Simulation summary

PBEsol gives HgZn2Cd2STe4 (P1, #1) (P1 order with 56% unlike pairs) a calculated band gap of 0.52 eV.

HSEsol gives D0a MoNi3 (+0.8% biaxial strain in the (001) plane) a calculated band gap of 0.00 eV.

HSE06 predicts that Hf2Ge (I4/mcm, #140) (+3% uniaxial strain along [110]) has a calculated band gap of 0.00 eV. Measurements on unstrained Hf2Ge (I4/mcm) find a band gap of 0 eV (metallic, no gap).

PBEsol gives PbSrPBr (R3m, #160) a calculated band gap of 1.42 eV.

DD-RSH-CAM predicts that Ba2TiO4 (I4/mmm, #139) has a calculated band gap of 4.48 eV.

HSEsol predicts that P (Pm-3m) has a calculated band gap of 0.00 eV. Measurements on P (black phosphorus, Cmce) find a band gap of 0.3 eV (bulk).

HSE06 gives Pb2VO4 (I4/mmm, #139) a calculated band gap of 0.00 eV.

PBEsol predicts that Ba2SrCl6 (P-62m, #189) has a calculated band gap of 4.24 eV.

PBEsol gives Ti4FeAu3 (P4/mmm, #123) (+1.5% biaxial strain in the (110) plane) a calculated band gap of 0.00 eV.

HISS gives CoCu4Al5 (C2/m, #12) a calculated band gap of 0.00 eV.

PBEsol gives NaCd2GaO4 (I-42m) a calculated band gap of 0.96 eV.

vdW-DF2 gives RuIr4Si5 (Cmmm) (on the lattice of RuCo4Si5) a calculated band gap of 0.00 eV.

HSE06 gives ScAgHfS4 (Imma, #74) a calculated band gap of 1.58 eV.

HSE06 predicts that Ta2Mo8AlNi (P-1, #2) has a calculated band gap of 0.00 eV.

HSE06 predicts that Y4Zn4AlPb (P4/m, #83) (-2.4% biaxial strain in the (100) plane, other dimensions held) has a calculated band gap of 0.00 eV.

PBEsol gives La2Rh4Si4ON (P4/mmm, #123) a calculated band gap of 0.00 eV.

HSE06 gives SnSi5N8 (F-43m, #216) a calculated band gap of 4.73 eV.

vdW-DF3-opt2 predicts that C3H5AuFN (P2_1/m, #11) has a calculated band gap of 3.78 eV.

HSE06 gives ZrVCu2Pb4 (P4mm, #99) a calculated band gap of 0.00 eV.

HSE06 gives CoNiInSb (Pmma, #51) (-3% biaxial strain in the (100) plane) a calculated band gap of 0.00 eV.

evGW0@r2SCAN gives GeC (P6_3/mmc, #194) (-3.6% uniaxial strain along [0001]) a calculated band gap of 0.55 eV.

HSE06 predicts that Ba3SrMg2Si4O14 (Cm) (+1% uniaxial strain along [010]) has a calculated band gap of 6.24 eV.

LDA predicts that V6NiSn (Pm-3) has a calculated band gap of 0.00 eV.

HISS predicts that Cd4SeSPo2 (C2, #5) has a calculated band gap of 0.99 eV.